When NdThCo₄ (R3m) is calculated with r²SCAN, the shear modulus is 29 GPa and the Young's modulus is 78 GPa.
We ran r²SCAN on VFe (Fd3̄m) and found that its shear modulus is 89 GPa and its Young's modulus is 220 GPa. Measurements on VFe (Pm-3m) find a shear modulus of 65.6 GPa (ultrasonic pulse-echo).
When Bi₂Ge₃S₆ (R3m) is calculated with r2SCAN+rVV10, the shear modulus is 19 GPa and the Young's modulus is 47 GPa.
When ordered ScIn₁.₅Al₀.₅ (Cmmm) is calculated with r²SCAN, the shear modulus is 47 GPa and the Young's modulus is 115 GPa.
We ran r²SCAN on Zr₈O₃N (C2/m) and found that its shear modulus is 100 GPa and its Young's modulus is 252 GPa.
When strontium vanadate fluorapatite (Sr₅V₃O₁₂F) is calculated with r²SCAN, the shear modulus is 34 GPa and the Young's modulus is 89 GPa. Measurements on it find a Young's modulus of 120 GPa (single crystal).
When Hf2Ni3P3 (Pnma) is calculated with r²SCAN, the shear modulus is 97 GPa and the Young's modulus is 249 GPa.
We ran r²SCAN on ordered Ga₀.₅Al₀.₅O (R3̄m) and found that its shear modulus is 133 GPa and its Young's modulus is 320 GPa.
We ran r²SCAN on Pr2SiO4(CN2) (P-1) and found that its shear modulus is 47 GPa and its Young's modulus is 123 GPa.
When Sr₆In₂N (P1̄) is calculated with r²SCAN, the shear modulus is 16 GPa and the Young's modulus is 40 GPa.
We ran r2SCAN+U+rVV10 on Ti8O13 (R-3) and found that its shear modulus is 66 GPa and its Young's modulus is 175 GPa.
When Ba2HfTiO6 (P4mm) is calculated with r²SCAN, the shear modulus is 101 GPa and the Young's modulus is 249 GPa.
We ran r2SCAN+rVV10 on Mg₃SeS₂ (Immm) and found that its shear modulus is 55 GPa and its Young's modulus is 132 GPa.
When BiMnAlO5 (Pbam) is calculated with r2SCAN+U, the shear modulus is 92 GPa and the Young's modulus is 236 GPa.
When Cd₂Sn₃O₈ (C2/m) is calculated with r²SCAN, the shear modulus is 36 GPa and the Young's modulus is 99 GPa.
We ran r2SCAN+U on K2Ni3Ge5O14 (P-1) and found that its shear modulus is 49 GPa and its Young's modulus is 125 GPa.
When Ta₂W₃Re₂ (I4/mmm) is calculated with PBEsol, the shear modulus is 145 GPa and the Young's modulus is 376 GPa.
We ran r²SCAN on Co2Mn3O8 (Pmn21) and found that its shear modulus is 69 GPa and its Young's modulus is 181 GPa.
When Cd₅ZnO₆ (C2/m) is calculated with r²SCAN, the shear modulus is 55 GPa and the Young's modulus is 146 GPa.
When Y₆Al₂O (Fm3̄m) is calculated with r²SCAN, the shear modulus is 37 GPa and the Young's modulus is 93 GPa.
When ReNi2 (Immm) is calculated with r²SCAN, the shear modulus is 127 GPa and the Young's modulus is 333 GPa.
We ran r2SCAN+U on PaVO₅ (Pma2) and found that its shear modulus is 67 GPa and its Young's modulus is 176 GPa.
When bismuth antimonide (BiSb) (R3m) is calculated with r2SCAN+rVV10, the shear modulus is 22 GPa and the Young's modulus is 56 GPa.
When LaFe₂Ge₂ (I4/mmm) is calculated with r²SCAN, the shear modulus is 46 GPa and the Young's modulus is 120 GPa.